{"compound": "tetragonal Ta3B2", "space_group": "P4/mbm, tetragonal", "method": "DFT (r2SCAN)", "lattice parameter a [Å]": 6.182, "length of lattice vector c [Å]": 3.288, "density [g/cc]": 14.92, "average nearest-neighbor distance ⟨dNN⟩ [Å]": 2.240, "expt.": "a = 6.184 Å (U3Si2 type), density 14.923 g/cm³ (X-ray density)"}
{"compound": "Nb10Si6C", "space_group": "P-31m", "method": "DFT (r2SCAN)", "lattice parameter a [Å]": 7.563, "length of lattice vector c [Å]": 5.246, "density [g/cc]": 7.090, "average nearest-neighbor distance ⟨dNN⟩ [Å]": 2.465}
{"compound": "monoclinic Mo4Pd5Pt3", "space_group": "C2, monoclinic", "method": "DFT (r2SCAN)", "lattice parameter a [Å]": 9.166, "lattice parameter b [Å]": 8.260, "length of lattice vector c [Å]": 4.812, "density [g/cc]": 13.87, "average nearest-neighbor distance ⟨dNN⟩ [Å]": 2.722, "conventional-cell β [°]": 99.52}
{"compound": "AgSn2Se3", "space_group": "Immm", "system": "-2% biaxial strain in the (001) plane", "method": "DFT (r2SCAN)", "lattice parameter a [Å]": 4.051, "lattice parameter b [Å]": 5.641, "length of lattice vector c [Å]": 12.60, "density [g/cc]": 6.715, "average nearest-neighbor distance ⟨dNN⟩ [Å]": 2.820, "shortest bond length from Sn to its first coordination sphere [Å]": 2.820}
{"compound": "orthorhombic RuCo4Al5", "space_group": "Cmmm, orthorhombic", "system": "under biaxial strain of -0.8% in the (001) plane", "method": "DFT (r2SCAN)", "lattice parameter a [Å]": 3.998, "lattice parameter b [Å]": 19.98, "length of lattice vector c [Å]": 2.899, "density [g/cc]": 6.763, "average nearest-neighbor distance ⟨dNN⟩ [Å]": 2.439, "shortest bond length from Ru to its first coordination sphere [Å]": 2.469}
{"compound": "LiCdI3", "space_group": "C2/m", "method": "r²SCAN+D3(BJ)", "lattice parameter a [Å]": 14.49, "lattice parameter b [Å]": 4.300, "length of lattice vector c [Å]": 11.85, "density [g/cc]": 4.509, "average nearest-neighbor distance ⟨dNN⟩ [Å]": 2.808, "conventional-cell β [°]": 93.96}
{"compound": "hexagonal Hf2CAs", "space_group": "P63/mmc, hexagonal", "system": "under biaxial strain of -1% in the (0001) plane", "method": "DFT (r2SCAN)", "lattice parameter a [Å]": 3.413, "length of lattice vector c [Å]": 12.39, "density [g/cc]": 11.79, "average nearest-neighbor distance ⟨dNN⟩ [Å]": 2.423, "shortest bond length from Hf to its first coordination sphere [Å]": 2.328, "d_max from Hf to its first coordination shell [Å]": 2.328}
{"compound": "orthorhombic Fe2PtNi9", "space_group": "Cmmm, orthorhombic", "system": "-1.5% [001] uniaxial strain", "method": "DFT-PBEsol", "lattice parameter a [Å]": 5.031, "lattice parameter b [Å]": 15.09, "length of lattice vector c [Å]": 3.455, "density [g/cc]": 10.57, "average nearest-neighbor distance ⟨dNN⟩ [Å]": 2.451, "shortest bond length from Pt to its first coordination sphere [Å]": 2.515}
{"compound": "10H-zinc sulfide", "method": "hybrid DFT (HSE06)", "lattice parameter a [Å]": 3.836, "length of lattice vector c [Å]": 31.34, "density [g/cc]": 4.053, "average nearest-neighbor distance ⟨dNN⟩ [Å]": 2.349, "expt.": "a = 3.824, c = 31.2 Å (wurtzite 10H); ZnS (phase not stated): density 4.04 g/cm³"}
{"compound": "monoclinic C5FeSe5", "space_group": "C2/c, monoclinic", "system": "under biaxial strain of -1% in the (100) plane", "method": "r²SCAN+rVV10", "lattice parameter a [Å]": 13.65, "lattice parameter b [Å]": 7.605, "length of lattice vector c [Å]": 11.24, "density [g/cc]": 3.161, "average nearest-neighbor distance ⟨dNN⟩ [Å]": 1.692, "shortest bond length from C to its first coordination sphere [Å]": 1.681}
{"compound": "Ga7NP3As3", "space_group": "R3m", "system": "at 1.5 GPa", "method": "DFT (r2SCAN)", "lattice parameter a [Å]": 3.819, "length of lattice vector c [Å]": 65.44, "density [g/cc]": 4.940, "average nearest-neighbor distance ⟨dNN⟩ [Å]": 2.287, "shortest bond length from P to its first coordination sphere [Å]": 2.339, "d_max from P to its first coordination shell [Å]": 2.346}
{"compound": "tetragonal UAuSb2", "space_group": "P4/nmm, tetragonal", "method": "DFT-PBEsol", "lattice parameter a [Å]": 4.346, "length of lattice vector c [Å]": 9.644, "density [g/cc]": 12.37, "average nearest-neighbor distance ⟨dNN⟩ [Å]": 2.996, "shortest bond length from U to its first coordination sphere [Å]": 3.115, "d_max from U to its first coordination shell [Å]": 3.255, "expt.": "a = 4.375, c = 9.831 Å"}